Computed values

Calculations on Au2In2O3S3 (space group #5) ((100)-plane biaxial strain: +1%) with SevenNet-0 (machine-learned potential) yield an energy relative to the unstrained cell of 0.470 meV/atom and a mean in-plane stress, positive in tension of 0.381 GPa.
With PBE, we obtain for beta-TaNO (space group #14) (under uniaxial strain of -3.6% in the [001] direction) an energy relative to the unstrained cell of 17.84 meV/atom and a uniaxial stress, positive in tension of -14.12 GPa.
Calculations on Al2MoTi (space group #123) with BLYP yield a formation energy of -0.24 eV/atom.
Calculations on In2Cu3Li (space group #164) with AM05 yield a density of states within about 0.4 eV of the Fermi level of 0.353 states/eV per atom.
Calculations on antiperovskite Li3OCl ((111)-plane biaxial strain: +1.5%) with PET-OMAD-S+D3(BJ) (machine-learned potential) yield a volume of 11.0 Å³/atom.
With PBE0@PBE, we obtain for AgYTe2 (space group #113) (under uniaxial strain of +1% in the [110] direction) a calculated smallest direct gap of 2.351 eV.
Calculations on ordered CsSnBr1.5I1.5 (space group #47) ((001)-plane biaxial strain: +1.5%) with LDA yield a mean in-plane stress, positive in tension of 0.710 GPa.
Calculations on TaNbC2 (space group P4/mmm) (on the lattice of TaNbN2) with PBEsol (remark: doubtful) yield a mean Fermi velocity of 8.976 10⁵ m/s.
Calculations on Na2ZnHfO4 (space group C2/m) with PBEsol yield a formation energy of -2.29 eV/atom.
With PBEsol, we obtain for Ta2ScLaO8 (space group #8) (remark: without LO-TO splitting) a highest zone-center phonon frequency of 893 cm-1.
Calculations on Ga3AsBi2 (space group #44) with PBE yield a volume of 30.0 Å³/atom.
With PW91, we obtain for TiHfCN (space group #123) a volume of 11.1 Å³/atom.
Calculations on LiCl (space group P63mc) with PBEsol yield a volume of 20.1 Å³/atom. In the lab, LiCl (Fm-3m) shows a volume of 17.00 Å³/atom (diffraction).
With MACE-MPA-0 (machine-learned potential), we obtain for NbRuSr2O6 (space group #123) a lowest optical phonon at the zone centre (negative if imaginary) of 60.60 cm⁻¹.
With PBEsol, we obtain for VPF (space group #65) (remark: not the ground state) a formation energy of -1.17 eV/atom.
Calculations on BiCsO3 (space group #221) with PBEsol yield a density of 7.943 g/cm³, a mean distance to the nearest neighbour of 2.348 Å, a lattice constant a of 4.336 Å and a mean distance from the Cs site to its 12 nearest neighbours of 3.066 Å.
Calculations on ordered Hf0.5Zr0.5O2 (space group #166) with HSE06@PBE yield a calculated band gap of 5.54 eV.
With rigid-ion Morse (force field), we obtain for Ti2SnSr3O9 (space group #65) ((001)-plane biaxial strain: +1.6%) a volume of 12.8 Å³/atom.
Calculations on Pb2MgSSe2 (space group #164) with PBE yield a volume of 26.0 Å³/atom.
With RPBE, we obtain for CuGaS2 (space group R3m) a density of states within about 0.2 eV of the Fermi level of 0.140 states/eV per atom.
With TPSS, we obtain for TiCoNiSi6 (space group I4mm) (remark: doubtful: the k-mesh, or the interpolation on it, may be too coarse) a density of states within about 0.2 eV of the Fermi level of 0.342 states/eV per atom.
With PET-MAD-S 1.6 (machine-learned potential), we obtain for ScY (space group #187) (under uniaxial strain of +1.5% in the [0001] direction) a volume of 29.6 Å³/atom.
Calculations on cubic Laves phase Pd2Sr (space group #227) with PBE yield a lowest optical phonon at the zone centre (negative if imaginary) of 80.05 cm⁻¹.
Calculations on PdAs6H12O4 (space group C2/m) with r2SCAN+rVV10 yield a mean electron effective mass of 1.35 m_e.
Calculations on NiCoWMn (space group #69) ((001)-plane biaxial strain: +1.5%) with optB86b-vdW yield a density of states at the Fermi level of 1.288 states/eV per atom.
With revPBE+U, we obtain for LuRh3C (space group Pm-3m) a volume of 14.4 Å³/atom.
Calculations on CdSn3O4 (space group P4mm) with r2SCAN+rVV10 (remark: doubtful: it includes the strain energy of another functional's geometry) yield a formation energy of -1.27 eV/atom.
Calculations on ordered Mg0.5Zn0.5O (space group #8) (Cm site ordering, fraction of unlike pairs = 44%) with PBEsol yield a volume of 11.9 Å³/atom.
Calculations on NdNi4C4 (space group P42/n) with PBE yield a lattice constant a of 7.125 Å and a lattice constant c of 3.740 Å.
With WC, we obtain for ZrGeSi2O8 (space group #10) a hole mass (harmonic mean over directions) of 1.601 m_e.
Calculations on monoclinic InSe (space group #12) with LDA yield a calculated band gap of 0.41 eV. Experimentally, InSe (ε and β) has a band gap of 1.25 eV (298 K, direct, approximate).
With HSE06@PBE, we obtain for CaF2 (space group #58) a calculated smallest direct gap of 9.099 eV. As measured, CaF2 (Fm-3m) has a smallest direct gap of 12.1 eV (far-UV reflectance).